Computed values

Crystal, Space group, Case, Theory, Remark, Cell volume per atom [Å³ per atom], expt.
orthorhombic Nb1 O4 Ru1, Cmmm, -, mBEEF, -, 11.2, -
monoclinic ordered Sn₀.₃₇₅Si₀.₆₂₅, Cm, -, HSE06 hybrid DFT, -, 25.1, -
monoclinic Nb1 P2, C2/m, -, r²SCAN+rVV10, -, 16.0, -
orthorhombic Al3 Mo1 Rh1 Ru3, Amm2, -, BLYP, -, 14.5, -
monoclinic F1 Se2, C2/m, -, PET-MAD-S 1.6+D3(BJ) (machine-learned potential), -, 19.2, -
rhombohedral Cu1 La1 Pd1 Zn1, R3m, -3.6% (112̄0) biaxial strain, optB88-vdW, -, 19.8, -
rhombohedral Cl6 Cs1 Na2 Y1, R3, -, r²SCAN+D3(BJ)-ATM, -, 28.9, -
monoclinic ordered Bi₂Se₀.₅Te₂.₅, C2/m, -, rev-vdW-DF2, -, 33.8, -
tetragonal In4 Ni1 Pd1, P4/mmm, -, PET-OMat-S (machine-learned potential), -, 21.4, -
BeMgSn2As4, I-42m, -, HSE06 hybrid DFT, -, 24.7, -
trigonal Ge1 P1, P3̄m1, -, r²SCAN+D3(BJ), doubtful: it relaxed to a cell whose proportions differ from the given one's by over 8%, 21.4, "Ge1 P1 (C2/m): volume 20.75 Å³/atom (90 K, diffraction)"
rhombohedral Ga2 Gd3 Ir6 Y1, R3m, -, r2SCAN meta-GGA, -, 18.0, -
tetragonal Cd1 Cu2 Se4 Si1, I4̄2m, -, HISS, -, 22.5, -
orthorhombic Au5 Nb1, Cmmm, -, MACE-MPA-0 (machine-learned potential), doubtful: it relaxed to a cell whose proportions differ from the given one's by over 8%, 18.1, -
strontiofluorite (SrF₂), -, relaxed from the fluorite structure, r2SCAN meta-GGA, -, 16.2, volume 15.54 Å³/atom (diffraction)
rhombohedral Ag1 Co3 Nb1 Ni1, R3m, -0.75% (0001) biaxial strain, DFT (PBEsol), -, 12.1, -
cubic Ag1 La5 S8, F4̄3m, -, PET-MAD-S 1.6 (machine-learned potential), -, 30.1, -
Ta5Rh, Cmmm, -, PET-OMat-S (machine-learned potential), -, 17.5, -
TlHF2, R-3m, +0.5% uniaxial strain along [0001], PET-MAD-S 1.6 (machine-learned potential), -, 19.4, -
Mg4SbAs7, P1, -, r2SCAN meta-GGA, -, 27.9, -
AgHg2GaTe4, I-42m, +1.2% biaxial strain in the (001) plane, PET-OMAD-S+D3(BJ) (machine-learned potential), -, 31.2, -
Ir2Pt, Immm, -, DFT-LDA, -, 14.1, -
orthorhombic Ba1 Sb2 Sr1 Zn1, Cmc2₁, -, HSE06 hybrid DFT, -, 34.1, -
tetragonal ordered In₀.₇₅Ga₀.₂₅Sb, I4̄2m, -, WC, -, 33.6, -